Simulation summary

- W3FeS4 (P-1): PBEsol net spin moment 0.42 μB per atom
- hexagonal Hf₄C₃S (P6₃/mmc, hexagonal), neutral C vacancy defect (Vac(C)) (site 1 of 2), supercell of 48 atoms: PBEsol density of electronic states g(E) within roughly 0.4 eV on either side of the Fermi level 0.277 states/eV per atom
- TiAl (Pmma), (010) surface, 9.7 Å film: PBEsol calculated Eg 0.00 eV [observed: bulk TiAl (P4/mmm): band gap = 0 eV (metallic, no gap)]
- tetragonal PtGaSi (P4/nmm, tetragonal), neutral antisite Ga on the Si sublattice (Ga(Si)), 24-atom host supercell, chemical potentials taken from the elemental phases: MS-B86bl (remark: doubtful: it includes the strain energy of another functional's geometry) defect formation energy -0.14 eV
- cubic ScHfCo₄ (F4̄3m, cubic): HSE12s density of electronic states g(E) within roughly 0.4 eV on either side of the Fermi level 0.747 states/eV per atom
- RuPd2NiGe2 (P42/nmc): PET-OMat-S (machine-learned potential) cell volume per atom 14.7 Å³/atom
- triclinic ordered ReS₀.₅Se₁.₅ (P1̄, triclinic), two-dimensional (2D) nanosheet, 2-layer stack: r²SCAN+D3(BJ) energy of cleavage 0.44 J m-2
- trigonal In₂AlN₃ (P3̄m1, trigonal), (101̄0) facet, 13.6 Å thick layer: HISS (remark: doubtful) WF 5.21 eV
- monoclinic Sn₃Ge₃S₄Te₂ (Cm, monoclinic): SG4 (remark: doubtful: the gap is so narrow that the bands may be crossed or inverted) calculated Eg 0.07 eV
- Ti2Nb2CN3 (P4mm): r²SCAN+rVV10 cell volume per atom 10.2 Å³/atom
- orthorhombic Sc₃Se₂S (Immm, orthorhombic), (001) facet, 22.8 Å thick layer: r²SCAN+SOC γ_surf 0.75 J m-2
- monoclinic Zr₂NiGe₂ (C2/m, monoclinic): r²SCAN+rVV10 cell volume per atom 16.7 Å³/atom